{"formula": "cadmium manganese oxide (Cd₂Mn₃O₈)", "sg": "C2/m", "case": "-1.5% biaxial strain in the (010) plane", "xc": "LDA", "V/N [Å^3/atom]": 10.5, "experimental value": "unstrained Cd2Mn3O8 (C2/m): volume 11.22 Å³/atom (diffraction)"}
{"formula": "AlBi2FeO6", "sg": "C2/m", "xc": "PET-OMat-S (machine-learned potential)", "softest optical mode frequency at q = 0 (negative if unstable) [cm⁻¹]": -188.7}
{"formula": "ordered Cd₀.₅Hg₀.₅Te", "sg": "P3m1", "case": "at 1 GPa", "xc": "PW91", "remark": "without LO-TO splitting", "top zone-centre optical mode [cm⁻¹]": 146}
{"formula": "V₂Nb₂GeSi", "sg": "P4mm", "xc": "PBEsol", "ΔHf [eV/atom]": -0.59}
{"formula": "CoNi2B3", "sg": "Amm2", "case": "+1% biaxial strain in the (001) plane", "xc": "PBE", "maximum first-shell Co–neighbour separation r_max [Å]": 2.182, "(001) out-of-plane strain [%]": -0.743}
{"formula": "BaInAs", "sg": "P3m1", "xc": "PBE", "V/N [Å^3/atom]": 33.9}
{"formula": "chromium niobium nitride (CrNbN₂)", "sg": "P4/mmm", "case": "+1.6% uniaxial strain along [001]", "xc": "PBEsol", "unit-cell parameter a [Å]": 3.020, "unit cell dimension c [Å]": 4.287, "density [g cm⁻³]": 7.344, "average nearest-neighbor distance [Å]": 2.135, "shortest N nearest-neighbour distance [Å]": 2.135, "maximum first-shell N–neighbour separation r_max [Å]": 2.143}
{"formula": "intermetallic CoFe", "sg": "Cmmm", "case": "-1% uniaxial strain along [001]", "xc": "PBEsol", "remark": "doubtful", "magnetic moment [μ_B/atom]": 2.13, "experimental value": "CoFe (Pm-3m): net moment 2.42 μB/atom (at room temperature, by vibrating sample magnetometry, on an annealed powder)"}
{"formula": "Fe2Se3O9", "sg": "P63/m", "case": "+3% uniaxial strain along [0001], other dimensions held", "xc": "LDA+U", "remark": "not the ground state", "magnetic moment [μ_B/atom]": 0.71}
{"formula": "sphalerite ZnTe", "case": "-0.8% biaxial strain in the (001) plane", "xc": "PBEsol", "remark": "without LO-TO splitting", "top zone-centre optical mode [cm⁻¹]": 185, "experimental value": "unstrained ZnTe (zinc blende, F-43m): highest zone-centre phonon 177 cm⁻¹ (single crystal, 300 K, off-resonance Raman)"}
{"formula": "eta-Sn₄Au", "sg": "Ccce", "xc": "r2SCAN", "V/N [Å^3/atom]": 25.3, "experimental value": "Sn4Au (Aea2): volume 24.84 Å³/atom (diffraction)"}
{"formula": "SbTaSe₄", "sg": "P-6m2", "case": "-3% biaxial strain in the (0001) plane", "xc": "PBE+D3(BJ)", "D(E) averaged from about 0.2 eV below to about 0.2 eV above EF [states/eV per atom]": 0.642, "energy difference ΔE with respect to the unstrained lattice [meV atom⁻¹]": 22.32, "mean in-plane stress (negative in compression) [GPa]": -5.157}
{"formula": "silver antimonide (Ag₃Sb)", "sg": "P-6m2", "case": "-1% biaxial strain in the (0001) plane", "xc": "PBEsol", "(0001) out-of-plane strain [%]": 0.915}
{"formula": "FeAgC₂O₆", "sg": "R-3", "case": "-1% uniaxial strain along [0001]", "xc": "PBE", "remark": "not the ground state", "maximum site-projected spin moment [μB]": 3.805, "energy difference ΔE with respect to the unstrained lattice [meV atom⁻¹]": 0.161, "uniaxial stress σ (positive in tension) [GPa]": -0.486}
{"formula": "cubic GeTe", "sg": "Fm-3m", "xc": "PBEsol", "V/N [Å^3/atom]": 25.6, "experimental value": "volume 26.81 Å³/atom (diffraction)"}
{"formula": "molybdenum oxide (MoO₃)", "case": "two-dimensional (2D) nanosheet", "xc": "PBEsol", "hole eff. mass (directional harmonic avg.) [m0]": 1.181}
{"formula": "Fe₂SrP₄O₁₄", "sg": "P-1", "case": "spins alternating (001) planes", "xc": "PBEsol", "unit-cell parameter a [Å]": 4.817, "lattice parameter b [Å]": 7.138, "unit cell dimension c [Å]": 7.854, "density [g cm⁻³]": 3.526, "average nearest-neighbor distance [Å]": 1.617, "experimental value": "Fe2SrP4O14 (P-1): a = 4.795, b = 7.108, c = 7.83 Å (diffraction, on the paper's own axes)"}
{"formula": "AlBNAs", "sg": "P3m1", "xc": "r2SCAN", "D(E) averaged from about 0.2 eV below to about 0.2 eV above EF [states/eV per atom]": 0.098}
{"formula": "intermetallic Co₆PtPd", "sg": "P4/mmm", "xc": "SevenNet-0 (machine-learned potential)", "elastic tensor component C44 [GPa]": 64.33, "Poisson's ratio from the Hill-averaged bulk and shear moduli": 0.360, "speed of sound (longitudinal, polycrystalline) [km/s]": 4.438, "S-wave velocity of the polycrystalline material [km/s]": 2.075, "θD^el [K]": 302.9}
{"formula": "GePbC₂", "sg": "R3m", "xc": "MS2", "D(E) averaged from about 0.2 eV below to about 0.2 eV above EF [states/eV per atom]": 0.296, "mean magnitude of the group velocity on the Fermi surface [10⁵ m/s]": 6.848}
{"formula": "InGaAsSb", "sg": "Pmm2", "xc": "PBE", "unit-cell parameter a [Å]": 4.359, "lattice parameter b [Å]": 4.391, "unit cell dimension c [Å]": 6.214, "density [g cm⁻³]": 5.322, "average nearest-neighbor distance [Å]": 2.625, "shortest Ga nearest-neighbour distance [Å]": 2.571}
{"formula": "NbZrSrLiO₆", "sg": "F-43m", "xc": "optB88-vdW", "softest optical mode frequency at q = 0 (negative if unstable) [cm⁻¹]": -215.9}
{"formula": "SnGe₄Si", "sg": "Imm2", "case": "+1% biaxial strain in the (001) plane", "xc": "PBEsol", "V/N [Å^3/atom]": 24.5}
{"formula": "tetragonal BiOCl", "sg": "P4/nmm", "case": "-2% uniaxial strain along [001]", "xc": "HSE06@PBE", "computed lowest direct band-gap energy E_dir [eV]": 3.963, "experimental value": "unstrained BiOCl (P4/nmm): smallest direct gap 3.5 eV (298 K, optical absorption)"}
{"formula": "Zr₂Pb₂SSe₅", "sg": "Amm2", "xc": "SevenNet-l3i5 (machine-learned potential)", "V/N [Å^3/atom]": 30.5}
{"formula": "nickel zinc oxide (Ni₄ZnO₅)", "sg": "Immm", "case": "+3% biaxial strain in the (001) plane, other dimensions held", "xc": "PBE", "remark": "doubtful", "D(E) averaged from about 0.2 eV below to about 0.2 eV above EF [states/eV per atom]": 0.222, "spin polarization near EF [%]": 9.08}
{"formula": "Pb3ZrSn2O9", "sg": "P-3m1", "xc": "PBEsol", "remark": "doubtful: it includes the strain energy of another functional's geometry", "ΔHf [eV/atom]": -1.89}
{"formula": "intermetallic Mg₂Zn", "sg": "P-62m", "xc": "PBE", "V/N [Å^3/atom]": 19.6}
{"formula": "ordered W₀.₈Mo₀.₂N", "sg": "P-6m2", "case": "+1.6% biaxial strain in the (0001) plane, other dimensions held", "xc": "PET-MAD-S 1.6 (machine-learned potential)", "energy difference ΔE with respect to the unstrained lattice [meV atom⁻¹]": 11.08, "mean in-plane stress (negative in compression) [GPa]": 10.51}
{"formula": "α-TiNBr", "sg": "Pmmn", "case": "-1.5% biaxial strain in the (001) plane", "xc": "PBE+D3(BJ)", "energy difference ΔE with respect to the unstrained lattice [meV atom⁻¹]": 6.114, "mean in-plane stress (negative in compression) [GPa]": -3.616}
{"formula": "GeSi₁₁", "sg": "Pmm2", "case": "+3% uniaxial strain along [010]", "xc": "r2SCAN", "remark": "without LO-TO splitting", "top zone-centre optical mode [cm⁻¹]": 511}
{"formula": "Sn4S3Te", "sg": "R-3m", "xc": "PET-OMAD-S (machine-learned potential)", "ΔHf [eV/atom]": -0.41}